DFT results

At the GGA-PBEsol level, Sn2HfO6 [P-31m, #162] (+2.4% [0001] uniaxial strain, lateral dimensions fixed) (remark: without LO-TO splitting) shows a highest zone-center phonon of 682 cm-1. At the GGA-PBEsol level, CaTiPt2In [I-4m2] (remark: without LO-TO splitting) shows a highest zone-center phonon of 234 cm-1. At the HSE level, AlCu2Ba [R-3m, #166] (+2.25% [0001] uniaxial strain, lateral dimensions fixed) (remark: without LO-TO splitting) shows a highest zone-center phonon of 293 cm-1. At the Tersoff (force field) level, ordered Ge0.6Si0.4 [R-3m, #166] (remark: without LO-TO splitting) shows a highest zone-center phonon of 501 cm-1. According to rVV10, Sn2CaBr6 [R-3m, #166] (lattice fixed to that of CaPb2Br6) (remark: without LO-TO splitting) has a highest zone-center phonon of 214 cm-1. At the GGA-PBEsol level, ordered Ta0.5Nb1.5CAs [P3m1, #156] (remark: without LO-TO splitting) shows a highest zone-center phonon of 635 cm-1. At the HISS+SOC level, tungsten monohydride [P63/mmc, #194] ((0001) plane strained biaxially by -4.5%, remaining dimensions unchanged) (remark: without LO-TO splitting) shows a highest zone-center phonon of 1243 cm-1. According to r²SCAN, ordered Sc0.375In0.375Ga0.25N [P2/m, #10] ((010) plane strained biaxially by +2.4%, remaining dimensions unchanged) (remark: without LO-TO splitting) has a highest zone-center phonon of 608 cm-1. At the GGA-PBEsol level, arsenopyrite-type FeAsTe (-1% [010] uniaxial strain) (remark: without LO-TO splitting) shows a highest zone-center phonon of 337 cm-1. According to vdW-DF2, L10 PtV (under biaxial strain of +1.5% in the (100) plane) (remark: without LO-TO splitting) has a highest zone-center phonon of 172 cm-1. At the PBEsol+D4 level, zinc-blende aluminium arsenide [F-43m, #216] (under biaxial strain of -1% in the (111) plane) (remark: without LO-TO splitting) shows a highest zone-center phonon of 367 cm-1. Experiment gives unstrained AlAs (zinc blende, F-43m) a highest zone-centre phonon of 363 cm⁻¹ (Raman). According to r²SCAN, CoCu2 [P-3m1, #164] (remark: doubtful; without LO-TO splitting) has a highest zone-center phonon of 271 cm-1. According to GGA-PBEsol, In3LiAs2Te2 [P-4m2, #115] (remark: without LO-TO splitting) has a highest zone-center phonon of 336 cm-1. According to r²SCAN, InLuF4 [C2/c, #15] (remark: without LO-TO splitting) has a highest zone-center phonon of 550 cm-1. At the PET-OMat-S (machine-learned potential) level, Al3RhTi2 [P3m1, #156] (remark: without LO-TO splitting) shows a highest zone-center phonon of 321 cm-1. According to LDA, SnSrBr6 [Fm-3m, #225] (remark: without LO-TO splitting) has a highest zone-center phonon of 208 cm-1. According to SevenNet-0 (machine-learned potential), SnGe6Si [I-4] (+2% biaxial strain in the (001) plane) (remark: without LO-TO splitting) has a highest zone-center phonon of 294 cm-1. At the PET-OMAD-S (machine-learned potential) level, ordered In0.5Ga0.5P0.75As0.25 [Cmm2, #35] (remark: without LO-TO splitting) shows a highest zone-center phonon of 328 cm-1. According to PET-MAD-S 1.6+D3(BJ) (machine-learned potential), ordered HgSe0.25Te0.75 [Pmm2, #25] (remark: without LO-TO splitting) has a highest zone-center phonon of 159 cm-1. At the r²SCAN level, LiAgGa2S4 [I-4] (remark: without LO-TO splitting) shows a highest zone-center phonon of 362 cm-1. At the SevenNet-0 (machine-learned potential) level, beta-cobalt(II) pyroarsenate (10 GPa) (remark: without LO-TO splitting) shows a highest zone-center phonon of 884 cm-1. According to LDA, cobalt distannide [I4/mcm, #140] (remark: without LO-TO splitting) has a highest zone-center phonon of 228 cm-1. At the SevenNet-0 (machine-learned potential) level, dinickel silicide [P-62m, #189] (remark: doubtful: it relaxed to a cell whose proportions differ from the given one's by over 8%; without LO-TO splitting) shows a highest zone-center phonon of 394 cm-1. At the GGA-PBEsol level, PbAg2SrS4 [I222, #23] (lattice fixed to that of SrAg2GeS4) (remark: without LO-TO splitting) shows a highest zone-center phonon of 365 cm-1.